LDA run on PtSBr2 in P2_1/m, No. 11 finished: volume = 22.5 Å³/atom
HSE06 run on Al5NAs2PSb in Cm finished: volume = 20.3 Å³/atom
r2SCAN run on β-zirconium monosilicide finished: volume = 17.6 Å³/atom [expt.: volume 17.49 Å³/atom (diffraction)]
PET-MAD-S 1.6 (machine-learned potential) run on SnInI3 in C2/m, No. 12 finished: volume = 42.0 Å³/atom
vdW-DF3-opt2 run on BP (boron phosphide) in Fmm2, No. 42 finished: volume = 16.3 Å³/atom [expt.: BP (F-43m): volume 11.77 Å³/atom (diffraction)]
HSE06 run on Sn5GeSi3C3 in Cm, +2% biaxial strain in the (010) plane finished: volume = 21.0 Å³/atom
MS0 run on Ni2LaP2 in I4/mmm, No. 139 finished: volume = 15.2 Å³/atom [expt.: volume 15.47 Å³/atom (diffraction)]
PBEsol run on sphalerite-type cadmium selenide, +2.4% isotropic strain within the (110) plane finished: volume = 28.9 Å³/atom [expt.: unstrained CdSe (P63mc): volume 28.05 Å³/atom (diffraction)]
HISS run on BaSiN2 in I-42d finished: volume = 14.2 Å³/atom [expt.: BaSiN2 (Cmce): volume 15.09 Å³/atom (150 K, diffraction)]
r2SCAN run on GaZn2Zr in Fm-3m, No. 225 finished: volume = 16.6 Å³/atom
LAK run on MgBa2Se2I2 in I4/mmm, No. 139 finished: volume = 35.7 Å³/atom
PBEsol run on NaHS (sodium hydrogen sulfide) in P2_1/m, No. 11 finished: volume = 16.6 Å³/atom
OFR2 run on LiMgIrSn in F-43m finished: volume = 16.0 Å³/atom
SevenNet-0 (machine-learned potential) run on Ac2SrS2H4 in I4/mmm, No. 139 finished: volume = 19.2 Å³/atom
PBEsol run on AgO (silver(I,III) oxide) in P4_2/mmc, No. 131 finished: volume = 14.3 Å³/atom [expt.: AgO (C2/c): volume 13.31 Å³/atom (diffraction)]
PET-OMat-S+D3(BJ) (machine-learned potential) run on Bi4Ga4CdTe in R3m, No. 160, +3% isotropic strain within the (11-20) plane finished: volume = 34.2 Å³/atom
OFR2 run on Cd2BeSeTe2 in Imm2, No. 44 finished: volume = 27.9 Å³/atom
PBEsol run on InCuNiZr in F-43m, No. 216 finished: volume = 15.5 Å³/atom
r2SCAN run on ZnCuAs in P6_3mc, No. 186 finished: volume = 17.7 Å³/atom
PET-OMat-S (machine-learned potential) run on GaMg3Sr2 in R-3m, No. 166 finished: volume = 29.1 Å³/atom
EAM (force field) run on NiTa3 in P4/mmm, No. 123 finished: volume = 16.0 Å³/atom
HISS run on InZnAgHf in P4mm, No. 99 finished: volume = 18.7 Å³/atom
WC run on Ca3S2Se in P-3m1, No. 164 finished: volume = 23.4 Å³/atom
r2SCAN run on LaAuZn2Si in Imm2 finished: volume = 19.4 Å³/atom